DFT results

At the r2SCAN+D3(BJ)-ATM level, B6Sb5P (P31m, trigonal) shows a cell volume per atom of 16.6 Å^3/atom.
According to GGA-PBEsol, BaCuIn3 (Pm-3m) has a polarization-averaged intraband plasma energy of 5.791 eV, an orientation-averaged ρλ product of 10.93 10⁻¹⁶ Ω m², a Hill-averaged Poisson ratio of 0.399, a longitudinal acoustic velocity (polycrystalline average) of 2.906 km/s, an isotropic aggregate VS of 1.191 km/s and an elastic Debye temperature θD of 133.8 K.
According to GGA-PBEsol, rutile SnO2 (+1.2% axial strain in the [001] direction) has a calculated minimum direct energy gap of 0.754 eV. When unstrained SnO2 (P42/mnm) is measured, the band gap is 3.6 eV (bulk).
According to PET-OMAD-S+D3(BJ) (machine-learned potential), RbLiZnSe2 (I-4m2) has a modulus of rigidity (Hill average) of 22.37 GPa, an isotropic Young's modulus in the Voigt–Reuss–Hill (VRH) scheme of 55.09 GPa, an elastic stiffness coefficient c11 of 75.66 GPa, an elastic stiffness coefficient c12 of 14.00 GPa, an elastic stiffness coefficient c13 of 20.55 GPa and an elastic stiffness coefficient c33 of 49.75 GPa.
According to HISS, CdHgS2 (R3m) (at 4.5 GPa) has a calculated minimum direct energy gap of 1.572 eV.
At the GGA-PBEsol level, Cs2PoI6 (I4/m, tetragonal) shows an incompressibility of 11 GPa.
At the DFT-LDA level, YLuF2Cl4 (C2, monoclinic) (remark: doubtful) shows an electron effective mass of 2.00 mₑ.
At the GGA-PBEsol level, GaAl2N3 (Immm, orthorhombic) shows an incompressibility of 253 GPa.
At the GGA-PBEsol level, ordered Ta0.5Nb0.5W (Imm2, orthorhombic) shows a resistivity ρ at 300 K of 5.9 micro-ohm cm.
According to GGA-PBEsol, Ru3As7P5 (P1) has an incompressibility of 135 GPa.
According to GGA-PBEsol, LaFeSb2 (P4/nmm, tetragonal) (remark: not the ground state; doubtful) has a cell volume per atom of 23.3 Å^3/atom.
At the B1WC level, ScNaTe2 (R3m, rhombohedral) (with the lattice vectors of ScAgTe2) shows a calculated band gap of 1.88 eV. When unstrained ScNaTe2 (R-3m) is measured, the band gap is 1.2 eV (powder, optical absorption).
At the HSE level, Ru (+2% axial strain in the [1-100] direction) shows a cell volume per atom of 13.3 Å^3/atom. Experimentally, unstrained Ru (P63/mmc) has a volume of 13.57 Å³/atom (diffraction).
At the SevenNet-l3i5 (machine-learned potential) level, RbTl2TaO4 (Cm, monoclinic) shows a lowest optical-branch frequency at the BZ center (negative for an imaginary mode) of 19.87 cm^-1.
At the HSE level, wurtzite MgTe (under biaxial strain of +3% in the (0001) plane, other dimensions fixed) shows a calculated band gap of 2.92 eV. Measurements on unstrained MgTe (β, wurtzite, P63mc) find a band gap of 3.49 eV (direct).
According to HSE12s, ReAlB4 (P6/mmm, hexagonal) has an incompressibility of 273 GPa.
According to r2SCAN+D3(BJ), ZnHfO3 (R-3, rhombohedral) has a mean high-frequency relative permittivity of 4.328, a long-wavelength index of refraction (isotropic average) of 2.080 and an optical anisotropy Δn (ne − no) of -0.121.
According to GGA-PBEsol, Sc3C2 (C2/m, monoclinic) has a mean density of states in a window of roughly ±0.4 eV centred on EF of 0.469 states/eV per atom and a maximum zone-centre phonon frequency ω_max of the modelled cell of 618.9 cm^-1.
At the HSE level, BaRuZnGe2 (I-4m2) shows an incompressibility of 55 GPa.
At the GGA-PBEsol level, ordered NaMgP0.5Sb0.5 (P4mm, tetragonal) shows an elastic stiffness coefficient c13 of 18.74 GPa, an elastic stiffness coefficient c33 of 62.12 GPa, an elastic stiffness coefficient c44 of 15.15 GPa, a Hill-averaged Poisson ratio of 0.255, a longitudinal acoustic velocity (polycrystalline average) of 4.565 km/s and an isotropic aggregate VS of 2.618 km/s.
At the ωB97X level, Li2TeIBr5 (Cm, monoclinic) (-2% axial strain in the [100] direction) shows a calculated band gap of 6.70 eV.
According to r2SCAN+rVV10, LaCN2Cl (P21/m, monoclinic) has a calculated band gap of 3.69 eV.
At the DFT-LDA level, InBi (P42/mnm, tetragonal) shows a cell volume per atom of 38.3 Å^3/atom. Experimentally, InBi (P4/nmm) has a volume of 29.88 Å³/atom (diffraction).
According to DFT-LDA, rock-salt GaN (Fm-3m) (-2% biaxial strain in the (111) plane) has a cell volume per atom of 9.0 Å^3/atom. When unstrained GaN (P63mc) is measured, the volume is 11.52 Å³/atom (diffraction).